{"formula": "scandium manganese gold carbide (Sc₂MnAuC)", "sg": "P4/mmm", "case": "at p = 4 GPa", "xc": "HSE06 hybrid DFT", "remark": "not the ground state", "magnetization M [μB per atom]": 0.66}
{"formula": "metallic silver (Ag)", "case": "(111)-plane biaxial strain: +3%", "experimental value": "unstrained Ag (Fm-3m): plasma energy 9 eV (approximate, Drude plasma energy), plasma energy 9.1 eV (Drude, interband term separate)", "xc": "SCAN+rVV10", "DOS within ~0.2 eV of E_F [states/eV per atom]": 0.261, "⟨v_F⟩ [10⁵ m/s]": 14.62, "directionally averaged bare plasma frequency [eV]": 9.162, "ω_p (basal plane) [eV]": 9.093, "Drude ħω_p (c-axis component) [eV]": 9.300, "mean ρ_0 × λ over crystal directions [10⁻¹⁶ Ω m²]": 8.733}
{"formula": "ClFH₄Rb₂Zn₂", "sg": "I4/mmm", "xc": "DFT-LDA", "volume [A^3/atom]": 14.5}
{"formula": "AgCuMgSnTe₄", "sg": "I4̄", "case": "-2% uniaxial deformation along [001]", "xc": "evGW0@r²SCAN", "calculated minimum direct band gap [eV]": 0.656}
{"formula": "silver bismuth sulfide (AgBiS)", "sg": "Pnma", "xc": "SCAN+rVV10", "remark": "doubtful: it includes the strain energy of another functional's geometry", "formation energy per atom [eV/atom]": -0.05}
{"formula": "monoclinic BiO₄V", "sg": "C2/c", "experimental value": "volume 12.93 Å³/atom (4 K, diffraction)", "xc": "r2SCAN meta-GGA", "volume [A^3/atom]": 12.7}
{"formula": "TaHfW3", "sg": "I4mm", "xc": "DFT-LDA", "volume [A^3/atom]": 16.5}
{"formula": "antiperovskite Ba₃OSn", "sg": "Pm3̄m", "xc": "PET-OMat-S (machine-learned potential)", "lowest ω_opt(Γ) (< 0 if imaginary) [cm⁻¹]": 43.65}